Computed values

Cu2Mn3S4 (Cc) (temperature: 300) was studied in Boltzmann equation in r2SCAN (remark: without scattering by spins), where its mean lattice thermal conductivity at 300 K by the Boltzmann equation in r2SCAN equals 2.14 W/(m K), its lattice thermal conductivity in its worst direction at 300 K by the Boltzmann equation in r2SCAN equals 1.53 W/(m K) and its ratio of the best direction's lattice thermal conductivity to the worst's at 300 K by the Boltzmann equation in r2SCAN equals 1.62.

Within Boltzmann equation in r2SCAN, Y2W3O12 (yttrium tungstate) (P21/c) (temperature: 300) is found to have a mean lattice thermal conductivity at 300 K by the Boltzmann equation in r2SCAN of 0.89 W/(m K), a lattice thermal conductivity in its worst direction at 300 K by the Boltzmann equation in r2SCAN of 0.79 W/(m K), a mean width of the phonons, as a share of their frequency, in r2SCAN at 300 K of 4.4 % and a share of the lattice thermal conductivity that is tunnelling between modes at 300 K by the Boltzmann equation in r2SCAN of 65.00 %.

Within Boltzmann equation in r2SCAN+rVV10, Cs8In27Sb19 (R3) (temperature: 300) is found to have a mean lattice thermal conductivity at 300 K by the Boltzmann equation in r2SCAN of 0.68 W/(m K), a lattice thermal conductivity in its worst direction at 300 K by the Boltzmann equation in r2SCAN of 0.68 W/(m K), a ratio of the best direction's lattice thermal conductivity to the worst's at 300 K by the Boltzmann equation in r2SCAN of 1.04, a mean width of the phonons, as a share of their frequency, in r2SCAN with dispersion forces at 300 K of 1.7 % and a share of the lattice thermal conductivity that is tunnelling between modes in r2SCAN with dispersion forces at 300 K of 20 %.

Within Boltzmann equation in r2SCAN, AlSiCN (P3m1) (temperature: 300) is found to have a mean lattice thermal conductivity at 300 K by the Boltzmann equation in r2SCAN of 300.71 W/(m K), a lattice thermal conductivity in r2SCAN at 300 K in the worst direction of 234.5 W/(m K), a ratio of the best direction's lattice thermal conductivity to the worst's at 300 K by the Boltzmann equation in r2SCAN of 1.42, a mean width of the phonons, as a share of their frequency, at 300 K by the Boltzmann equation in r2SCAN of 0.20 % and a share of the lattice thermal conductivity that is tunnelling between modes at 300 K by the Boltzmann equation in r2SCAN of 0.00 %.

Within Boltzmann equation in r2SCAN+rVV10, CaAl2Sb2 (R-3m) (temperature: 300) is found to have a mean lattice thermal conductivity at 300 K by the Boltzmann equation in r2SCAN of 10.30 W/(m K), a lattice thermal conductivity in r2SCAN with dispersion forces at 300 K in the worst direction of 9.82 W/(m K), a ratio of the lattice thermal conductivity in r2SCAN with dispersion forces at 300 K in the best direction to that in the worst of 1.1, a mean width of the phonons, as a share of their frequency, in r2SCAN with dispersion forces at 300 K of 0.9 % and a share of the lattice thermal conductivity that is tunnelling between modes at 300 K by the Boltzmann equation in r2SCAN of 0.83 %.

InGaAl8Bi2Sb8 (P3m1) (temperature: 300) was studied in Boltzmann equation in r2SCAN, where its mean lattice thermal conductivity at 300 K by the Boltzmann equation in r2SCAN equals 16.40 W/(m K), its lattice thermal conductivity in its worst direction at 300 K by the Boltzmann equation in r2SCAN equals 7.22 W/(m K), its ratio of the best direction's lattice thermal conductivity to the worst's at 300 K by the Boltzmann equation in r2SCAN equals 2.91, its mean width of the phonons, as a share of their frequency, at 300 K by the Boltzmann equation in r2SCAN equals 0.31 % and its share of the lattice thermal conductivity that is tunnelling between modes at 300 K by the Boltzmann equation in r2SCAN equals 0.38 %.

AgScTe2 (R3m) (temperature: 300) was studied in Boltzmann equation in r2SCAN, where its mean lattice thermal conductivity at 300 K by the Boltzmann equation in r2SCAN equals 1.39 W/(m K), its lattice thermal conductivity in its worst direction at 300 K by the Boltzmann equation in r2SCAN equals 1.00 W/(m K), its ratio of the best direction's lattice thermal conductivity to the worst's at 300 K by the Boltzmann equation in r2SCAN equals 1.59, its mean width of the phonons, as a share of their frequency, at 300 K by the Boltzmann equation in r2SCAN equals 6.55 % and its share of the lattice thermal conductivity that is tunnelling between modes at 300 K by the Boltzmann equation in r2SCAN equals 7.19 %.

Rb2CuAl3Te6 (C2/c) (temperature: 300) was studied in Boltzmann equation in r2SCAN, where its mean lattice thermal conductivity at 300 K by the Boltzmann equation in r2SCAN equals 0.46 W/(m K), its lattice thermal conductivity in its worst direction at 300 K by the Boltzmann equation in r2SCAN equals 0.29 W/(m K), its ratio of the best direction's lattice thermal conductivity to the worst's at 300 K by the Boltzmann equation in r2SCAN equals 2.01, its mean width of the phonons, as a share of their frequency, at 300 K by the Boltzmann equation in r2SCAN equals 4.51 % and its share of the lattice thermal conductivity that is tunnelling between modes at 300 K by the Boltzmann equation in r2SCAN equals 36.69 %.

Li2HgSiTe4 (I-42m) (temperature: 300) was studied in Boltzmann equation in r2SCAN+rVV10, where its mean lattice thermal conductivity at 300 K by the Boltzmann equation in r2SCAN equals 1.42 W/(m K), its lattice thermal conductivity in its worst direction at 300 K by the Boltzmann equation in r2SCAN equals 1.08 W/(m K), its ratio of the best direction's lattice thermal conductivity to the worst's at 300 K by the Boltzmann equation in r2SCAN equals 1.47, its mean width of the phonons, as a share of their frequency, at 300 K by the Boltzmann equation in r2SCAN equals 3.08 % and its share of the lattice thermal conductivity that is tunnelling between modes at 300 K by the Boltzmann equation in r2SCAN equals 6.01 %.

Within Boltzmann equation in r2SCAN+rVV10, In4Se3 (tetraindium triselenide) (Pnnm) (temperature: 300) is found to have a mean lattice thermal conductivity at 300 K by the Boltzmann equation in r2SCAN of 0.84 W/(m K), a lattice thermal conductivity in its worst direction at 300 K by the Boltzmann equation in r2SCAN of 0.55 W/(m K), a ratio of the best direction's lattice thermal conductivity to the worst's at 300 K by the Boltzmann equation in r2SCAN of 2.26, a mean width of the phonons, as a share of their frequency, at 300 K by the Boltzmann equation in r2SCAN of 3.63 % and a share of the lattice thermal conductivity that is tunnelling between modes at 300 K by the Boltzmann equation in r2SCAN of 15.73 %. Experimentally, In4Se3 (Pnnm) has a thermal conductivity of 0.84 W/(m K) (polycrystal, 323 K, less the electrons' part, laser flash).

NaCu3Hf2O6 (C2/m) (temperature: 300) was studied in Boltzmann equation in r2SCAN, where its mean lattice thermal conductivity at 300 K by the Boltzmann equation in r2SCAN equals 6.97 W/(m K), its lattice thermal conductivity in r2SCAN at 300 K in the worst direction equals 5.21 W/(m K), its ratio of the lattice thermal conductivity in r2SCAN at 300 K in the best direction to that in the worst equals 1.9, its mean width of the phonons, as a share of their frequency, in r2SCAN at 300 K equals 2.1 % and its share of the lattice thermal conductivity that is tunnelling between modes at 300 K by the Boltzmann equation in r2SCAN equals 3.33 %.

MgAs2O6 (P-31m) (temperature: 300) was studied in Boltzmann equation in r2SCAN, where its mean lattice thermal conductivity at 300 K by the Boltzmann equation in r2SCAN equals 19.61 W/(m K), its lattice thermal conductivity in its worst direction at 300 K by the Boltzmann equation in r2SCAN equals 9.38 W/(m K), its ratio of the best direction's lattice thermal conductivity to the worst's at 300 K by the Boltzmann equation in r2SCAN equals 2.64, its mean width of the phonons, as a share of their frequency, at 300 K by the Boltzmann equation in r2SCAN equals 0.89 % and its share of the lattice thermal conductivity that is tunnelling between modes at 300 K by the Boltzmann equation in r2SCAN equals 1.45 %.